Simulation summary

rev-vdW-DF2 run on tetragonal AuLi2S2 (space group I4/mmm) finished: DOS within ~0.2 eV of EF = 0.377 states/eV per atom
SevenNet-l3i5 (machine-learned potential) run on L12 ZrPt3 (space group Pm-3m) finished: volume = 16.7 Å³/atom; vs expt.: volume 15.88 Å³/atom (diffraction)
SCAN run on cubic BaTlO3 (space group Pm-3m) finished: DOS within ~0.2 eV of EF = 0.260 states/eV per atom
DFT-PBEsol run on NbTaSi3C5 (space group P3m1) finished: ρ = 5.907 g cm⁻³, average distance from each atom to its closest neighbor = 1.947 angstrom, unit cell dimension a = 3.168 angstrom, c-axis length = 13.53 angstrom, ⟨d⟩ from the Ta site to its 4 NNs = 2.057 angstrom
rVV10 run on Ni2CoCuIn8 (space group P422) (remark: doubtful: it includes the strain energy of another functional's geometry) finished: E_form = 0.01 eV/atom
HSE12s run on L12 PuAl3 (remark: not the ground state) finished: volume = 19.3 Å³/atom
DFT (LDA) run on orthorhombic Ca2Pt2Al (space group Immm) (remark: doubtful: it includes the strain energy of another functional's geometry) finished: E_form = -1.00 eV/atom
DFT-PBEsol run on NpPd2Si2 (space group I4/mmm), +1.2% biaxial strain in the (110) plane (remark: not the ground state) finished: volume = 16.6 Å³/atom
DFT (r2SCAN) run on trigonal FeCo9Pd2 (space group P3m1) finished: calculated Eg = 0.00 eV
hybrid DFT (HSE06) run on tetragonal Nb3Si2 (space group P4/mbm), -3% (110) biaxial strain finished: calculated Eg = 0.00 eV
optB86b-vdW run on monoclinic ruthenium triiodide (space group C2/m) finished: net magnetic moment μ = 0.15 μB/atom
PBEsol+D3(BJ) run on In5P2As2Sb (space group C2) finished: E_form = -0.11 eV/atom
PET-MAD-S 1.6 (machine-learned potential) run on monoclinic Ge6Se5Te (space group C2/m), -1.5% [100] uniaxial strain finished: volume = 23.6 Å³/atom
DFT (LDA) run on LaCoO3 (space group R-3c), -0.5% biaxial strain in the (0001) plane finished: DOS within ~0.2 eV of EF = 0.647 states/eV per atom
rVV10 run on ZrFeH (space group Pmma) finished: volume = 11.8 Å³/atom
DFT-PBEsol run on cubic MoCu3S4 (space group P-43m) finished: elastic tensor component C44 = 18.47 GPa, maximum atom-resolved spin moment = 0.243 Bohr magnetons, Poisson's ratio (Voigt–Reuss–Hill average) = 0.303, polycrystalline longitudinal elastic wave velocity vl = 3.759 km/s, transverse elastic wave velocity in the polycrystal = 1.997 km/s, Debye characteristic temperature from elastic data = 247.7 K